Computed values

Co₂NiSi₆ (space group P3̄m1)
functional: DFT-PBEsol
formation energy from the elements: -0.57 eV per atom

InSe (space group I4/mcm)
functional: rev-vdW-DF2
volume per atom: 28.2 Å³/atom

Pd3Fe (space group Pm-3m), on the lattice of Ni3Fe
functional: DFT-PBE
magnetic moment: 0.97 μ_B/atom
observed: unstrained Pd3Fe (Cu3Au type, Pm-3m): saturation moment per atom 1 μB (approximate value)

Pd2NiAg2Cu7 (space group Pmm2)
functional: r2SCAN+rVV10
volume per atom: 12.8 Å³/atom

B3 AlSb, (111) in-plane biaxial strain of -1.2%
functional: PBE+D3(BJ)
calculated Eg: 1.18 eV
observed: unstrained AlSb (F-43m): band gap 1.58 eV (indirect)

hexagonal Cl₃La
functional: rev-vdW-DF2
remark: doubtful: it includes the strain energy of another functional's geometry
formation energy from the elements: -2.66 eV per atom
observed: formation enthalpy -1073 kJ/mol, or -2.78 eV/atom

Pb3HfF10 (space group Pmmm)
functional: DFT (LDA)
volume per atom: 13.2 Å³/atom

CCr₂NW₄ (space group P3̄m1)
functional: DFT-PBE
remark: doubtful
volume per atom: 12.7 Å³/atom

CS₂Ti₂ (space group I4/mmm), external pressure of 2 GPa
functional: PBE+D3(BJ)
calculated Eg: 0.00 eV

CoNi₄Si₁₀ (space group I4/m)
functional: DFT-PBEsol
formation energy from the elements: -0.50 eV per atom

Chevrel-phase Mo₆NaSe₈, external pressure of 8 GPa
functional: r2SCAN+rVV10
volume per atom: 18.7 Å³/atom
observed: Mo6NaSe8 (R-3) at ambient pressure: volume 20.66 Å³/atom (300 K, diffraction)

ordered In₀.₅Ga₀.₅Se₀.₅Te₀.₅ (space group R3m)
functional: PBE+D3(BJ)
cell length a: 4.051 Å
lattice parameter c: 25.02 Å
density: 5.480 g/cm3
avg. NN distance rNN: 2.640 Å
min. Te–1NN distance: 2.798 Å
maximum first-shell Te–neighbour separation r_max: 2.798 Å

matlockite-type BaClF (space group P4/nmm), external pressure of 1.5 GPa
functional: DFT-PBEsol
volume per atom: 21.8 Å³/atom
observed: BaClF (P4/nmm) at ambient pressure: volume 23.25 Å³/atom (diffraction)

Si₈TaW₂Zr (space group C222), uniaxial [100] strain of -3%, laterally clamped
functional: DFT-r2SCAN
calculated Eg: 0.00 eV

Ga₂S₂Se (space group P3̄m1)
functional: PBE+D3(BJ)
volume per atom: 22.7 Å³/atom

MnNi₆Pt (space group Fm3̄m)
functional: PET-OMat-S (machine-learned potential)
remark: without LO-TO splitting
highest Γ-point phonon frequency: 282 cm-1

O₃ScY (space group P3m1), cell parameters taken from LaScO₃
functional: DFT-HSE06
calculated Eg: 5.03 eV
observed: O3ScY (amorphous): band gap 6.0 eV (film)

Al₂InN₄Y (space group P4̄2m)
functional: DFT-PBE
effective mass of electrons: 0.21 m_e

Al₂CuGeS₅ (space group P3m1)
functional: DFT (LDA)
remark: doubtful
DOS near EF (about ±0.2 eV): 0.337 states/eV per atom

As₂O₅Si (space group Cmc2₁)
functional: SevenNet-l3i5 (machine-learned potential)
wavenumber of the lowest-lying optical phonon at the Brillouin zone centre (negative if imaginary): 68.30 cm-1

BrFRb₂ (space group P4/mbm), external pressure of 4 GPa
functional: PBE+D3(BJ)
volume per atom: 25.7 Å³/atom

SnC2O6 (space group C2), +0.75% shear strain between [001] and [010]
functional: DFT-PBEsol
hole effective mass (harmonic mean over directions): 2.086 m_e
strain energy Es: 0.026 meV per atom
τ: 0.110 GPa

MoRu (space group P3̄m1)
functional: DFT-PBE
formation energy from the elements: 0.12 eV per atom

CaCrMoO6 (space group P312)
functional: DFT-PBEsol
volume per atom: 12.2 Å³/atom